Simulation summary

ZnCd4SSeTe3 [Cm] | GGA-PBEsol (remark: without LO-TO splitting) | highest Γ-point phonon frequency: 261 cm^-1
B19 RhMo, under +3% shear between [100] and [001] | HSE (remark: without LO-TO splitting) | highest Γ-point phonon frequency: 242 cm^-1
cubic RhRuTiGe [F-43m] | MACE-MPA-0 (machine-learned potential) (remark: without LO-TO splitting) | highest Γ-point phonon frequency: 216 cm^-1
CrSnO2 [P63/mmc] | HISS (remark: without LO-TO splitting) | highest Γ-point phonon frequency: 635 cm^-1
orthorhombic LaMgNO [Pmc21] | HSE (remark: without LO-TO splitting) | highest Γ-point phonon frequency: 529 cm^-1
InAlBP3 [Pmn21] | PET-OMAD-S (machine-learned potential) (remark: without LO-TO splitting) | highest Γ-point phonon frequency: 675 cm^-1
monoclinic ZrTeSe4 [C2/m] | rVV10 (remark: without LO-TO splitting) | highest Γ-point phonon frequency: 220 cm^-1
rhombohedral ZnInMgSr [R3m] | HSE (remark: without LO-TO splitting) | highest Γ-point phonon frequency: 248 cm^-1
rhombohedral Sb [R-3m], under +1.12% shear between [1-100] and [0001] | GGA-PBEsol (remark: without LO-TO splitting) | highest Γ-point phonon frequency: 140 cm^-1; vs measured: unstrained Sb (A7 (Sb-I), R-3m): highest zone-centre phonon 149.8 cm⁻¹ (300 K, Raman spectroscopy)
rock-salt GaTe, -2% uniaxial deformation along [111] | HISS+SOC (remark: without LO-TO splitting) | highest Γ-point phonon frequency: 69 cm^-1; vs measured: unstrained GaTe (monoclinic, C2/m): highest zone-centre phonon 283.8 cm⁻¹ (angle-resolved polarized Raman)
Cu2CdSiSTe2Se [Cm], +2.4% shear strain between [100] and [010] | HSE (remark: without LO-TO splitting) | highest Γ-point phonon frequency: 455 cm^-1
tetragonal Sc2S [P4/nmm], (100) biaxial strain, ε = +1.5% | PET-OMat-S (machine-learned potential) (remark: without LO-TO splitting) | highest Γ-point phonon frequency: 354 cm^-1
rhombohedral AlCd3ScO6 [R3m], at 8 gigapascals | r²SCAN (remark: without LO-TO splitting) | highest Γ-point phonon frequency: 754 cm^-1
rhombohedral MgBa4S5 [R-3m] | r²SCAN (remark: without LO-TO splitting) | highest Γ-point phonon frequency: 291 cm^-1
tetragonal MgSrK2P2 [P-4m2] | PET-MAD-S 1.6 (machine-learned potential) (remark: without LO-TO splitting) | highest Γ-point phonon frequency: 277 cm^-1
orthorhombic SeO2 [Pmc21], +3% [010] uniaxial strain, lateral dimensions fixed | HSE06+D3 (remark: without LO-TO splitting) | highest Γ-point phonon frequency: 962 cm^-1
2H-TaS2, -1.5% uniaxial deformation along [1-100] | r2SCAN+D3(BJ) (remark: without LO-TO splitting) | highest Γ-point phonon frequency: 408 cm^-1; vs measured: unstrained TaS2 (2H, P63/mmc): highest zone-centre phonon 400 cm⁻¹ (Raman spectroscopy)
rhombohedral Al5As2Sb3 [R3m] | r²SCAN (remark: without LO-TO splitting) | highest Γ-point phonon frequency: 370 cm^-1
wolframite-type TaGaO4, ε_biax = +2.4% in the (001) plane, all other strains zero | MACE-MPA-0+D3(BJ) (machine-learned potential) (remark: without LO-TO splitting) | highest Γ-point phonon frequency: 763 cm^-1
hexagonal V2NSb [P63/mmc] | PET-OMAD-S (machine-learned potential) (remark: without LO-TO splitting) | highest Γ-point phonon frequency: 574 cm^-1
cubic TaZrK2O6 [Fm-3m] | SevenNet-l3i5 (machine-learned potential) (remark: without LO-TO splitting) | highest Γ-point phonon frequency: 848 cm^-1
trigonal Ge2Si3C3 [P3m1] | HSE (remark: without LO-TO splitting) | highest Γ-point phonon frequency: 829 cm^-1
tetragonal Co2VTaSb2 [P-4m2] | GGA-PBEsol (remark: without LO-TO splitting) | highest Γ-point phonon frequency: 263 cm^-1
cubic AlNi2Ta [Fm-3m] | HSE (remark: without LO-TO splitting) | highest Γ-point phonon frequency: 302 cm^-1